1. ordered LiIn0.5Ga0.5O2 (P-3m1): r²SCAN (remark: doubtful: it includes the strain energy of another functional's geometry) E_f -1.8 eV atom⁻¹
2. ordered Mg0.25Cd0.25Zn0.5O (Amm2), (010)-oriented surface, 11.8 Å thick film: GGA-PBEsol surface formation energy 2.4 J m-2
3. WMoS4 (R3m), P substituting for S (site 4 of 4), 1 in 16: vdW-DF-cx (remark: doubtful: it includes the strain energy of another functional's geometry) substitutional energy 2.0 eV
4. IrO4Ti (Cmmm): GGA-PBEsol near-Fermi-level density of states (DOS, window half-width ≈ 0.4 eV) 0.366 states/eV per atom
5. ordered AlP0.5As0.5 (R3m), (11-20)-oriented surface, 5.9 Å thick film: GGA-PBEsol IP 5.5 eV
6. cubic boron phosphide, (110)-oriented surface, 6.4 Å thick film: r²SCAN mean nearest-neighbour distance 1.910 Å, distance between the top and bottom atomic planes of the slab 5.081 Å, smallest interatomic separation 1.887 Å
7. In6P3SbAs2 (P31m), S substituting for P, 1 in 9: GGA-PBE calculated gap between the highest occupied and lowest unoccupied levels 0.000 eV
8. ordered In0.6Al0.4P0.4As0.6 (Cm), (010)-oriented surface, 4.1 Å thick film: SevenNet-l3i5 (machine-learned potential) surface formation energy 0.5 J m-2
9. ordered PdGe0.5Si0.5 (Pmn21): WC (remark: doubtful: it includes the strain energy of another functional's geometry) E_f -0.5 eV atom⁻¹
10. sodium tetraselenophosphate (Na3PSe4) (P-421c), Sb on the P site (Sb_P), site fraction 1/4: SevenNet-0 (machine-learned potential) substitutional energy 0.1 eV
11. ordered Hf0.5Zr0.5O2 (P21/m), (010)-oriented surface, 3.6 Å thick film: GGA-PBE electron affinity 2.4 eV
12. GaB3P4 (P-43m): SevenNet-0 (machine-learned potential) G_VRH 41.85 GPa, VRH-averaged elastic modulus E 111.1 GPa, highest Gamma-point phonon wavenumber of the calculated cell 554.4 cm-1, E_mix (ref. BP and GaP, both F-43m) 159.4 meV atom⁻¹, Poisson's ratio (Hill) 0.328, empirical-model Hv 6.319 GPa
13. TiO2-II (Pbcn), (001) surface, 9.8 Å film: GGA-PBEsol IP 7.0 eV [measured: TiO2 (P42/mnm): ionisation energy 7.36 eV (single crystal, (001) face, photoelectron spectroscopy)]
14. Ru2NiPt3Al6 (Cm): WC (remark: doubtful: it includes the strain energy of another functional's geometry) E_f -0.8 eV atom⁻¹
15. TiMoN (I41md), (110) surface, 7.4 Å film: SCAN (remark: doubtful: it includes the strain energy of another functional's geometry) surface formation energy 2.9 J m-2
16. L12 CdPt3, (111)-oriented surface, 4.6 Å thick film: vdW-DF-C09 near-Fermi-level density of states (DOS, window half-width ≈ 0.2 eV) 1.169 states/eV per atom
17. β-lead(II) fluoride, (111)-oriented surface, 3.4 Å thick film: r²SCAN (remark: doubtful: it includes the strain energy of another functional's geometry) surface formation energy 0.4 J m-2
18. NbS4W (Pmma), sheet, 2L: r2SCAN+D3(BJ) vacuum work function 6.1 eV
19. PdPtSi2 (Pmc21): GGA-PBE E_f -0.6 eV atom⁻¹
20. Sn2SSe (Pmn21), (100) surface, 8.2 Å film: RPBE electron affinity 3.9 eV
21. PbSnTe2 (R-3m): GGA-PBE calculated E_gap 0.4 eV
22. Cd8S3Se5Te4Zn4 (P1): Stillinger-Weber (force field) incompressibility 57 GPa
23. ordered Sn0.5Ge0.5C, neutral vacant C site (Va_C) (next to 2 Ge and 1 Sn) in a sheet, 32-atom host supercell, chemical potentials taken from the elemental phases: GGA-PBE (remark: doubtful: it includes the strain energy of another functional's geometry) defect formation enthalpy ΔH_f 0.2 eV
24. CoNiSi4 (R-3m): GGA-PBEsol unit cell dimension a 3.768 Å, unit-cell parameter c 18.50 Å, crystal density 5.034 g/cc, mean nearest-neighbour distance 2.290 Å, smallest interatomic separation 2.276 Å